Computed values

With DFT (LDA), we obtain for hcp aluminum a calculated electronic band gap of 0.00 eV. In the lab, Al (phase not stated) shows a band gap of 0 eV (a metal, no gap).
Calculations on rock-salt InSb [Fm-3m] with DFT-HSE06 yield a calculated electronic band gap of 0.00 eV. In experiments on InSb (cubic, F-43m), the band gap is 0.18 eV (300 K).
Calculations on Rb2ZrI3Br3 [R3m] (1 + 1 superlattice) with DFT-PBEsol yield a calculated electronic band gap of 1.81 eV.
Calculations on Ca1 Co2 Ge1 Si1 [I4mm, #107] with HSE12s yield a calculated electronic band gap of 0.00 eV.
With HISS, we obtain for IrRhGe2 [Pmc21] (1 + 1 superlattice) a calculated electronic band gap of 0.00 eV.
Calculations on B19 TiAu with DFT-HSE06 yield a calculated electronic band gap of 0.00 eV.
With DFT-r2SCAN, we obtain for C4 Cu2 K1 Rb1 [Pmmm, #47] (SL with (m, n) = (2, 2)) a calculated electronic band gap of 1.99 eV.
With CAM-B3LYP, we obtain for TlRbLi2TeSe [Pm] (4 + 4 superlattice) a calculated electronic band gap of 4.43 eV.
With HISS+SOC, we obtain for a sheet of LuOBr (two layers, parallel, Br over O) a calculated electronic band gap of 5.44 eV.
Calculations on Al2 In1 Sb4 Sc1 [P3m1, #156] (SL with (m, n) = (2, 2)) with DFT-r2SCAN yield a calculated electronic band gap of 0.00 eV.
With r2SCAN+rVV10, we obtain for Co1 Ir2 Si2 [P-3m1, #164] a calculated electronic band gap of 0.00 eV.
With optB88-vdW, we obtain for cadmium diarsenide [I4$_1$22, #98] (remark: doubtful: the gap is so narrow that the bands may be crossed or inverted) a calculated electronic band gap of 0.12 eV. As measured, CdAs2 (I4122) has a band gap of 1.0 eV (approximate value, crystalline).
Calculations on Cu3 In1 [P6$_3$/mmc, #194] with DFT-r2SCAN yield a calculated electronic band gap of 0.00 eV.
With TM, we obtain for Sn1 Ti6 Zn1 [P4/mmm, #123] (SL with (m, n) = (2, 2)) a calculated electronic band gap of 0.00 eV.
Calculations on WC-type zirconium monotelluride with DFT-r2SCAN yield a calculated electronic band gap of 0.00 eV.
Calculations on Nb2Co3Si [P63/mmc] with DFT-PBEsol yield a calculated electronic band gap of 0.00 eV.
With DFT-PBEsol, we obtain for Ge2 Hg2 S1 Se1 [P2$_1$/m, #11] (SL with (m, n) = (2, 2)) a calculated electronic band gap of 0.00 eV.
With BEEF-vdW, we obtain for a sheet of As1 Se3 Sn1 a calculated electronic band gap of 0.00 eV.
With DFT-HSE06, we obtain for Al1 Ga1 S1 Se1 Te1 [Cc, #9] (SL with (m, n) = (1, 1)) a calculated electronic band gap of 2.65 eV.
With DFT-HSE06, we obtain for Cu10 In1 Pb1 [Pmmm, #47] a calculated electronic band gap of 0.00 eV.
With DFT-PBEsol, we obtain for Zr6SnPb [P-3m1] (2 + 2 superlattice) a calculated electronic band gap of 0.00 eV.
With DFT-PBEsol, we obtain for Cd1 Pb2 S2 Se2 Sn1 [Pm, #6] (SL with (m, n) = (1, 1)) a calculated electronic band gap of 0.00 eV.
Calculations on AlN [F-43m] with GW (G0W0@PBE) yield a calculated electronic band gap of 4.74 eV. In experiments on it, the band gap is 5.34 eV (zincblende).
Calculations on barium titanium sulfide [Pm-3m, #221] with DFT-r2SCAN yield a calculated electronic band gap of 0.00 eV. Measurements on BaTiS3 (hexagonal room-temperature phase, P63cm) find a band gap of 0.3 eV (300 K, scanning tunnelling spectroscopy).